a tetragonal niobium nitride(110) slab [I41md] (13.4 Å film) was studied in GGA-PBE, where its computed smallest direct gap equals 0.367 eV. trigonal SnGe5C6 [P31m] was studied in HSE06@PBE, where its computed band gap equals 3.09 eV. Substitutional selenium on the fluorine site in cubic lithium fluoride [Fm-3m] (1 in 16) was studied in PBE0@PBE, where its computed largest energy gap near the Fermi level equals 4.934 eV, its computed electronic gap between occupied and empty levels equals 2.893 eV, its total spin moment ms of the cell equals 1 Bohr magnetons and its maximum local spin moment equals 0.351 Bohr magnetons. As measured, undoped LiF (rock-salt, Fm-3m) has a band gap of 14.0 eV (approximate). a rhombohedral germanium monosulfide(11-20) slab [R3m] (11.3 Å film) was studied in GGA-PBEsol, where its VBM depth below vacuum equals 4.84 eV. Measurements on GeS (orthorhombic layered, Pnma) find an ionisation energy of 5.74 eV (XPS). a ullmannite-type PdSbS(001) slab [P213] (9.4 Å film) was studied in GGA-PBE, where its average nearest-neighbor distance ⟨dNN⟩ equals 2.490 Å, its z_max − z_min of the slab's atomic positions equals 7.792 Å and its minimum interatomic distance equals 2.450 Å. Within GGA-PBE, a rhombohedral InYP2(11-20) slab [R-3m] (4.0 Å film) is found to have a specific surface energy of 0.64 J m-2. A neutral fluorine interstitial defect in monoclinic yttrium niobate [P2/c] (24-atom cell) was studied in GGA-PBEsol, where its greatest distance moved by any host atom equals 0.255 Å. The (10-10) surface of HfTi2N3 [P-3m1] (10.6 Å film) was studied in MACE-MPA-0 (machine-learned potential), where its specific surface energy equals 2.53 J m-2. Within PET-OMat-S (machine-learned potential), a tetragonal Al2NiRu(110) slab [P4/mmm] (6.3 Å film) is found to have a specific surface energy of 1.88 J m-2. a tetragonal NiCo2Fe(110) slab [P4/mmm] (6.9 Å film) was studied in WC, where its total magnetic moment per atom equals 1.72 μB/atom. A 2D sheet of Bi3SbSe6 was studied in SCAN, where its E_vac − E_CBM equals 4.99 eV. A neutral vacant silver site (site 2 of 3) in trigonal Ag5Au [P-3m1] (24-atom cell, Au-rich) was studied in GGA-PBEsol (remark: doubtful), where its E_form equals 0.96 eV. Within rev-vdW-DF2, a rhombohedral NbHfC2(11-20) slab [R-3m] (4.8 Å film) is found to have a workfunction of 4.08 eV. Within GGA-PBEsol, a monoclinic Ge2SeTe(010) slab [Cm] (12.1 Å film) is found to have an E_vac − E_CBM of 4.20 eV. Within GGA-PBE, a rhombohedral InSc3N4(11-20) slab [R-3m] (8.0 Å film) (remark: doubtful: it includes the strain energy of another functional's geometry) is found to have a specific surface energy of 2.33 J m-2. a rhombohedral sodium bismuth sulfide(11-20) slab [R-3m] (16.1 Å film) was studied in r²SCAN, where its VBM depth below vacuum equals 4.96 eV. Within HSE06@PBE, a monoclinic GeSi2(001) slab [C2/c] (16.2 Å film, hydrogen-capped) is found to have an E_vac − E_CBM of 3.55 eV. NaLi7F8 [Fm-3m] was studied in GGA-PBEsol, where its atomic volume equals 8.6 Å^3/atom. A neutral vacant tellurium site (site 2 of 2) in monoclinic Mo4S3Se3Te2 [Pm] (24-atom cell, from the pure elements) was studied in PBE+D3(BJ), where its E_form equals 2.44 eV. Within GGA-PBE, a rock-salt barium telluride(110) slab [Fm-3m] (17.5 Å film) is found to have a specific surface energy of 0.50 J m-2. Within DFT-LDA, an orthorhombic CoFe3(010) slab [Cmmm] (8.1 Å film) is found to have a total magnetic moment per atom of 2.36 μB/atom. an orthorhombic NbTaAsP(010) slab [Imm2] (5.1 Å film) was studied in DFT-LDA, where its workfunction equals 4.73 eV. orthorhombic NbZrHfN3 [Imm2] was studied in GGA-PBEsol, where its cell parameter a equals 3.159 Å, its unit cell dimension b equals 4.465 Å, its lattice parameter c equals 9.544 Å, its density ρ equals 9.981 g/cm³, its average nearest-neighbor distance ⟨dNN⟩ equals 2.215 Å and its minimum interatomic distance equals 2.187 Å. Within PET-OMAD-S (machine-learned potential), orthorhombic Ga2InAl2P5 [Imm2] is found to have an arithmetic mean of the Voigt and Reuss shear moduli of 39.28 GPa, a Young's modulus (Voigt–Reuss–Hill average) of 100.7 GPa, a highest phonon frequency at q = 0 for the cell used in the calculation of 452.0 cm-1 and a mixing energy relative to In3Ga2P5 and Al3Ga2P5 in the I-4m2 structure of 4.249 meV per atom.